Calculated properties

r2SCAN gives a neutral Ru vacancy in pyrite-type RuS2 (space group Pa-3) (24-atom cell, Ru-rich) a defect formation energy of 3.70 eV.
PBEsol predicts that N3TiZr2 (space group P-3m1) has a lattice parameter a of 3.147 Å, a c-axis lattice parameter of 7.678 Å, a crystallographic density D_x of 6.866 g cm⁻³, an average nearest-neighbor distance of 2.206 Å and a closest atom–atom distance of 2.158 Å.
PBE+D3 predicts that a free-standing 2D crystal of gamma-InSe (space group R3m) (2 layers) has an E_vac − E_CBM of 4.61 eV. As measured, InSe (layered, R3m) has an electron affinity of 4.45 eV (few layers).
PBE gives a (100)-oriented CoCu surface (space group C2/m) (4.1 Å film) a net spin moment of 0.90 μ_B/atom.
PBE predicts that germanium replacing arsenic (Ge_As) in Al3As2P (space group Imm2) (1 in 10) has a substitution energy E_sub of 1.98 eV.
PBEsol gives a (010)-oriented CoSiTi surface (space group Pnma) (3.7 Å film) a surface energy σ of 2.57 J/m².
r2SCAN predicts that a neutral O interstitial in hexagonal WSi2 (space group P6222) (27-atom cell, W-rich) (remark: doubtful: it includes the strain energy of another functional's geometry) has a defect formation energy of 1.40 eV.
HSE06+D3(BJ)-ATM gives GaLuO3 (space group Cm) a calculated widest DOS gap near the Fermi level E_F of 3.558 eV and a calculated energy separation between the highest filled and lowest empty states of 3.558 eV.
PBEsol gives Zn substituting for Al in InGaAl2N4 (space group P-42m) (12.5% Zn) a lattice parameter a of 4.579 Å, a c-axis lattice parameter of 4.549 Å, a mean dopant-site bond length (CN = 4) of 2.032 Å and a relative variation of the volume per atom of 0.838 %.
r2SCAN+SOC gives a (100)-oriented Ge2MoSi4W2 surface (space group Fmm2) (9.2 Å film) a DOS near E_F (about ±0.2 eV) of 0.505 states/eV per atom.
PET-OMAD-S (machine-learned potential) predicts that WC-type CTa (space group P-6m2) has a single-crystal elastic constant C44 of 97.48 GPa.
HSE06 gives HgSSeZn (space group P3m1) a calculated minimum direct band gap of 0.828 eV.
PBE+D3(BJ) predicts that Al2NP (space group R3m) has a compression modulus of 116 GPa.
optB86b-vdW gives BiSbSeTe2 (space group R3m) (remark: doubtful: it includes the strain energy of another functional's geometry) a ΔE_f of -0.24 eV atom⁻¹.
PBE gives a (110)-oriented Fe2NNiO surface (space group I4mm) (7.9 Å film) a spin polarization near the Fermi level of -45.57 % and a largest atomic spin magnetic moment of 3.500 μ_B.
PBEsol gives a neutral O vacancy (site 1 of 2) in KTaO3 (space group P4/mmm) (under -1% of biaxial strain in the (001) plane, 30-atom cell) (remark: doubtful: the moment doesn't fit the electron count, so bands are partly filled on this k-mesh) a total magnetization of the cell of 1.177 μ_B and a largest atomic spin magnetic moment of 0.166 μ_B.
PBE gives Fe2GeO4 (space group Fd-3m) a DOS near E_F (about ±0.4 eV) of 0.484 states/eV per atom, a spin polarization near the Fermi level of -98.62 % and a largest atomic spin magnetic moment of 3.412 μ_B. As measured, it has an ordered moment of 4.05 μB (for Fe, the largest amplitude of a modulated moment, at 1.8 K, by neutron diffraction, on a powder).
WC gives a (11-20)-oriented Al2CTe surface (space group R3m) (7.3 Å film) an ionization potential of 4.54 eV.
PBE gives sodium replacing magnesium (Na_Mg) (site 1 of 4) in GeMg4O8Si (space group Ima2) (1 in 8) a largest atomic spin magnetic moment of 0.200 μ_B.
PET-OMAD-S (machine-learned potential) gives B2V (space group Cmmm) an atomic volume of 7.7 Å^3/atom. In experiments on B2V (P6/mmm), the volume is 7.93 Å³/atom (295 K, diffraction).
r2SCAN gives vanadium replacing titanium (site 1 of 3) in Al2C4Ta3Ti3 (space group P3m1) (11.1% V) a lattice parameter a of 3.091 Å, a c-axis lattice parameter of 18.67 Å, a mean dopant-site bond length (CN = 3) of 2.007 Å and a relative variation of the volume per atom of -0.859 %.
PBE+D3(BJ) gives MoSe4W (space group Pm) an atomic volume of 19.8 Å^3/atom.
PBE gives AlCdInO4 (space group R3m) (remark: doubtful) a mean high-frequency relative permittivity of 4.649 and a long-wavelength index of refraction (isotropic average) of 2.156.
PET-MAD-S 1.6 (machine-learned potential) predicts that GeSi9 (space group Cm) has a ΔE_f of 0.00 eV atom⁻¹.